We ran BLYP+D3 on Al4InNSb4 in I-4 (at a pressure of 1 GPa) (remark: doubtful: the gap is so narrow that the bands may be inverted) and found that its hole conductivity effective mass (directional harmonic mean) is 0.601 m₀.
When SnPbCu2SeTe3 in Ama2 is calculated with PET-OMat-S (machine-learned potential), the formation enthalpy is -0.2 eV/atom.
When Lu4SrBa2O9 in R32 (at a pressure of 10 GPa) is calculated with DFT (r2SCAN), the calculated VBM–CBM gap is 3.6 eV.
We ran DFT (r2SCAN) on Cr2Ba3O8 in R-3m (+2.25% biaxial strain parallel to (10-10)) and found that its average volume per atom is 16 Å³/atom. Experimentally, unstrained Cr2Ba3O8 (R-3m) has a volume of 15.68 Å³/atom (296 K, diffraction).
When BiCdTl3 in P2_1/m is calculated with AM05, the calculated VBM–CBM gap is 0.0 eV.
When Au12Zn3Sn in P4/mmm is calculated with OFR2 (remark: doubtful: it includes the strain energy of another functional's geometry), the formation enthalpy is -0.1 eV/atom.
We ran BLYP on β-Li3N in P6_3/mmc (strained +1.5% in shear between [11-20] and [1-100]) and found that its hole conductivity effective mass (directional harmonic mean) is 1.081 m₀, its E_strain is 0.261 meV atom⁻¹ and its shear stress σ_s is 0.452 GPa.
When Bi3Ca8AsO2 in Amm2 is calculated with DFT-PBEsol, the calculated lowest direct bandgap is 1.144 eV.
We ran MS-PBEl on PtNi2Si in I-4m2 (on the lattice of PtNi2Ga) and found that its net spin moment is 0.0 μ_B/atom.
When CrB-type YSi is calculated with AM05, the density of states N(E) averaged over approximately E_F ± 0.2 eV is 0.543 states/eV per atom and the average band velocity magnitude at E_F is 4.277 10⁵ m/s.
When ZnCdSeTe in R3m is calculated with hybrid DFT (HSE06), the calculated VBM–CBM gap is 0.8 eV.
We ran DFT (r2SCAN) on MgBi2O6 in Cmmm and found that its formation enthalpy is -1.4 eV/atom.